sellaite (magnesium difluoride) (started as rutile) was studied in DFT (LDA), where its unit-cell edge length a equals 4.549 Å, its cell length c equals 3.011 Å, its volumetric mass density equals 3.321 g/cc, its mean nearest-neighbour (NN) spacing equals 1.949 Å and its minimum Mg–neighbor distance d_min equals 1.949 Å. When it is measured, a = 4.623, c = 3.052 Å (tetragonal, 298 K) and the density is 3.18 g/cm³ (sellaite).

Within PET-OMat-S (machine-learned potential), Co4InZn (P-6m2) (remark: without LO-TO splitting) is found to have a highest optical phonon frequency at Γ of 283 cm-1.

baddeleyite (zirconium oxide) (at 16 GPa) was studied in PET-MAD-S 1.6+D3(BJ) (machine-learned potential), where its mean atomic volume equals 10.5 Å3/atom. As measured, ZrO2 (P21/c) at ambient pressure has a volume of 11.74 Å³/atom (diffraction).

Within SevenNet-0 (machine-learned potential), GdLaO3 (P3m1) is found to have a G_Hill of 28.60 GPa, a polycrystalline Young's modulus (Hill) of 79.33 GPa, an elastic constant C11 of 190.7 GPa, an elastic constant C12 of 124.9 GPa, an elastic constant C13 of 78.57 GPa and an elastic constant C33 of 140.6 GPa.

Within rev-vdW-DF2, carborundum (P-6m2) (+2% uniaxial strain along [1-100], other dimensions held) (remark: without LO-TO splitting) is found to have a highest optical phonon frequency at Γ of 962 cm-1. In the lab, unstrained SiC (3C (zinc blende), F-43m) shows a highest zone-centre phonon of 797.5 cm⁻¹ (292 K, FTIR reflectance).

Within SevenNet-0 (machine-learned potential), Pb3ZrTi2O9 (P4mm) (-1.2% biaxial strain in the (100) plane) is found to have a mean atomic volume of 14.0 Å3/atom.

ordered W0.25Mo0.75 (P2/m) (+2.4% uniaxial strain along [001], other dimensions held) was studied in DFT (r2SCAN) (remark: doubtful), where its strain energy equals 12.50 meV atom⁻¹.

Within PET-OMAD-S (machine-learned potential), CoAgAl (I4mm) (+1.6% uniaxial strain along [001]) is found to have a strain energy of 0.725 meV atom⁻¹ and a σ (uniaxial, tension positive) of 1.077 GPa.

Within DFT-PBE, LiNi2Sn (Fm-3m) (+1% biaxial strain in the (110) plane) is found to have a volumetric mass density of 7.352 g/cc, a mean nearest-neighbour (NN) spacing of 2.592 Å, a shortest Ni–neighbor distance in the first coordination shell of 2.588 Å, a longest Ni–X distance (X = first-shell neighbor) of 2.637 Å and a lattice strain perpendicular to the (110) planes of -0.826 %.

HfTaTi2Si4 (Pmmm) was studied in DFT (LDA) (remark: doubtful: it includes the strain energy of another functional's geometry), where its enthalpy of formation equals -0.50 eV atom⁻¹.

KAgCrF6 (Imma) was studied in PBE+U, where its maximum site-projected spin moment equals 2.830 μB.

Within RPBE, B2 AlRu (Pm-3m) is found to have a mean atomic volume of 13.8 Å3/atom. Measurements on it find a volume of 13.39 Å³/atom (diffraction).

Within PBE+U, Eu4MgSi2N6 (Fddd) is found to have a unit-cell edge length a of 7.759 Å, a unit-cell edge length b of 10.50 Å and a cell length c of 19.76 Å.

Within DFT-PBEsol, antiperovskite La3AlN is found to have a calculated band gap of 0.00 eV.

Cu4Al3 (C2/m) was studied in DFT-PBEsol, where its mean atomic volume equals 12.8 Å3/atom.

Ga3AlN4 (Pm) (-2.25% biaxial strain in the (001) plane) was studied in DFT-PBE, where its longest Al–X distance (X = first-shell neighbor) equals 1.899 Å and its lattice strain perpendicular to the (001) planes equals 1.409 %.

Al4Te2SeS (Cm) was studied in PBE+D3(BJ), where its bulk modulus K equals 28 GPa.

Within GW (G0W0 from PBE), Na3SbS4 (I-43m) (+2.25% shear strain between [001] and [110]) is found to have a calculated band gap of 3.37 eV.

In3GaAl2Sb6 (P-4m2) (+2% biaxial strain in the (001) plane) was studied in DFT-PBEsol (remark: doubtful), where its strain energy equals 5.114 meV atom⁻¹.

Within LAK, Hf2TiVO8 (P2/m) is found to have a maximum site-projected spin moment of 1.027 μB.

Within DFT-PBEsol, Sr4RuIrO8 (C2/m) (remark: doubtful) is found to have a maximum site-projected spin moment of 0.662 μB.

Within PET-OMat-S (machine-learned potential), cotunnite-type calcium dihydride (Pnma) is found to have a mean atomic volume of 11.9 Å3/atom. In experiments on it, the volume is 12.23 Å³/atom (293 K, diffraction).

Within DFT (r2SCAN), magnesium metasilicate (C2/m) is found to have an electron effective mass of 0.44 m₀.

Ag3CoO3 (P42/mnm) was studied in PBE+U, where its mean atomic volume equals 14.7 Å3/atom.

Within rVV10, W2Mo2S5Se3 (P3m1) (+3.6% biaxial strain in the (0001) plane, other dimensions held) is found to have a min. optical phonon freq. at Γ (imag. as negative) of 13.85 cm-1.

CoAg3 (Pmmm) was studied in EAM (force field) (remark: without LO-TO splitting), where its highest optical phonon frequency at Γ equals 205 cm-1.

ordered Ga0.5Al0.5As0.5Sb0.5 (P3m1) was studied in DFT-PBE, where its min. optical phonon freq. at Γ (imag. as negative) equals 33.72 cm-1.

Within SevenNet-0 (machine-learned potential), tetragonal perovskite lead titanium oxide (+0.75% uniaxial strain along [110]) is found to have a mean atomic volume of 14.3 Å3/atom. In experiments on unstrained PbTiO3 (P4mm), the volume is 12.68 Å³/atom (298 K, diffraction).

Within DFT (r2SCAN), tetragonal strontium tin oxide (at 2.5 GPa) is found to have an enthalpy relative to the Pm-3m phase of -30.12 meV atom⁻¹.

ordered MnIrSn0.5Si0.5 (Pmn21) (+2% biaxial strain in the (001) plane) was studied in PET-OMat-S (machine-learned potential), where its strain energy equals 2.465 meV atom⁻¹ and its mean in-plane stress (negative in compression) equals 1.283 GPa.

Within rVV10, 2H-tungsten disulphide (-2.25% uniaxial strain along [11-20], other dimensions held) (remark: doubtful) is found to have an electron effective mass of 0.52 m₀.

In2GaSeS3 (P3m1) was studied in DFT (LDA) (remark: doubtful: it includes the strain energy of another functional's geometry), where its enthalpy of formation equals -0.53 eV atom⁻¹.